Computed values

[MACE-MPA-0 (machine-learned potential)] InGaPAs (P3m1), -0.8% biaxial strain in the (0001) plane: lowest zone-center optical phonon frequency (negative if imaginary) = 58.69 cm⁻¹
[DFT-PBE] Al₂CoMo (#123): lowest zone-center optical phonon frequency (negative if imaginary) = 132.3 cm⁻¹
[MACE-MPA-0 (machine-learned potential)] MoSiV (#216): lowest zone-center optical phonon frequency (negative if imaginary) = 196.8 cm⁻¹
[MACE-MPA-0 (machine-learned potential)] C₃WZr₂ (#139): lowest zone-center optical phonon frequency (negative if imaginary) = 97.67 cm⁻¹
[DFT-PBEsol] wurtzite GeSi, +1.2% biaxial strain in the (11-20) plane: lowest zone-center optical phonon frequency (negative if imaginary) = 68.36 cm⁻¹
[DFT-PBE] RbLaS2 (R-3m), +2% biaxial strain in the (0001) plane: lowest zone-center optical phonon frequency (negative if imaginary) = 61.75 cm⁻¹
[DFT-PBE] Bi₂GaInO₆ (#187): lowest zone-center optical phonon frequency (negative if imaginary) = 43.80 cm⁻¹, mean electronic dielectric constant ε∞ = 5.952
[DFT-r2SCAN] LuO₂Rb (#166): lowest zone-center optical phonon frequency (negative if imaginary) = 72.97 cm⁻¹
[SevenNet-0 (machine-learned potential)] C₂SiTa (#186): lowest zone-center optical phonon frequency (negative if imaginary) = 55.75 cm⁻¹
[DFT-r2SCAN] Pb₃SnTe₄ (#160): lowest zone-center optical phonon frequency (negative if imaginary) = 24.93 cm⁻¹
[DFT-PBE] CdSnTe₂ (#166): lowest zone-center optical phonon frequency (negative if imaginary) = 39.89 cm⁻¹
[SevenNet-l3i5 (machine-learned potential)] BiGa₄Sb₃ (#115): lowest zone-center optical phonon frequency (negative if imaginary) = 38.19 cm⁻¹
[DFT-PBEsol] Ge₂Ru (#225), on the lattice of RuCu2: lowest zone-center optical phonon frequency (negative if imaginary) = 199.5 cm⁻¹
[DFT-PBE] GaN₃ScY (#15): lowest zone-center optical phonon frequency (negative if imaginary) = -235.8 cm⁻¹
[MACE-MPA-0 (machine-learned potential)] Zn2SSe (P3m1): lowest zone-center optical phonon frequency (negative if imaginary) = 62.98 cm⁻¹
[DFT-PBEsol] MgZnO2 (R-3m): lowest zone-center optical phonon frequency (negative if imaginary) = 164.4 cm⁻¹, mean electronic dielectric constant ε∞ = 4.030, long-wavelength index of refraction (isotropic average) = 2.008, ne − no = -0.018
[SevenNet-0 (machine-learned potential)] GaLaZn (#187): lowest zone-center optical phonon frequency (negative if imaginary) = 28.47 cm⁻¹
[DFT-r2SCAN] theta-CuGa₂, +4.5% biaxial strain in the (001) plane: lowest zone-center optical phonon frequency (negative if imaginary) = 82.33 cm⁻¹
[PET-OMAD-S (machine-learned potential)] PdAu4Cu3Sn4 (C2/m): lowest zone-center optical phonon frequency (negative if imaginary) = 19.43 cm⁻¹
[PET-OMat-S (machine-learned potential)] C₂Ge₂HfSi₃ (#6): lowest zone-center optical phonon frequency (negative if imaginary) = 53.31 cm⁻¹
[PET-OMAD-S (machine-learned potential)] GeIr₆Si₂ (#174): lowest zone-center optical phonon frequency (negative if imaginary) = -70.10 cm⁻¹
[DFT-PBEsol] MgScS2I (I-4m2): lowest zone-center optical phonon frequency (negative if imaginary) = 48.32 cm⁻¹
[DFT-r2SCAN] cubic F₆K₂Si (#225), +3% uniaxial strain along [111]: lowest zone-center optical phonon frequency (negative if imaginary) = 53.00 cm⁻¹, mean electronic dielectric constant ε∞ = 1.851, long-wavelength index of refraction (isotropic average) = 1.361, ne − no = -0.001 [lab value: unstrained F6K2Si (Fm-3m): refractive index 1.34 (at 589 nm)]
[DFT (LDA)] TaNbP2 (Imm2): lowest zone-center optical phonon frequency (negative if imaginary) = 163.8 cm⁻¹